formula  symmetry  case  experiment  functional  remark  largest local spin magnetic moment μ_spin [μB]
CsNaPH  P3m1  Mg substituting for Na, 1 in 9  -  HSE06 hybrid DFT  doubtful: the result may have an error that comes from the set-up or the analysis  0.065
CsFe2S3  C2/m, No. 12  -  -  r2SCAN meta-GGA  -  2.779
monoclinic zinc molybdate  -  Ge on the O site (2-fold site), dopant: Ge, 6.25%  -  DD-PBE0  doubtful: differences from other cells or methods may come from unequal k-meshes, smearings or other settings  1.148
PtPd2Ni5  Pmm2, No. 25  neutral missing Ni atom (site 4 of 5), 32-atom supercell  -  r²SCAN+rVV10  -  0.976
Sr4MoAlO8  Cmmm  neutral Al interstitial, 28-atom cell  -  HSE06 hybrid DFT  doubtful: differences from other cells or methods may come from unequal k-meshes, smearings or other settings  1.478
cubic cesium silver iron chloride  -  (110) face, thickness t = 7.1 Å  -  HSE06 hybrid DFT  not the ground state  4.125
RuCuO4  Pnc2, No. 30  Ti on the Ru site, substitution level 1/4  -  HSE06 hybrid DFT  -  1.654
Cs4RuO4  -  (010) film, about 13 Å thick (on the ordered crystal's own axes), with S for the outermost O  -  AM05  doubtful: the cells may differ in a second way, such as a distortion that only some of them made, so their differences needn't come from the stated change  1.419
LiNbO3-type nickel(II) titanate  -  -  NiTiO3 (R-3): ordered moment = 2.25 μB (powder, for Ni, neutron diffraction)  r2SCAN meta-GGA  not the ground state  1.652
Hf2FeIr2CoGa2  P-4m2, No. 115  -  -  DFT-LDA  -  0.833
Na2MnSiSe4  P-4, No. 81  -  -  optB86b-vdW  -  4.170
Cs2RhF4Cl2  I4/mmm, No. 139  (100) face, thickness t = 6.9 Å  -  HSE03  -  0.687
Cs2RbFeF6  Fm-3m  (110) surface, 9.7 Å film  -  DFT-LDA  -  4.280
Gd3CuO6  P-1  (110) surface, 11.8 Å film  -  HISS  -  6.918
akimotoite (magnesium metasilicate)  -  Rh on the Mg site, substitution level 1/14  -  DFT (PBEsol)  doubtful: differences from other cells or methods may come from unequal k-meshes, smearings or other settings  0.700
AmOCl (americium oxychloride)  P4/nmm, No. 129  (100) face, thickness t = 5.9 Å  -  HSE06 hybrid DFT  -  5.412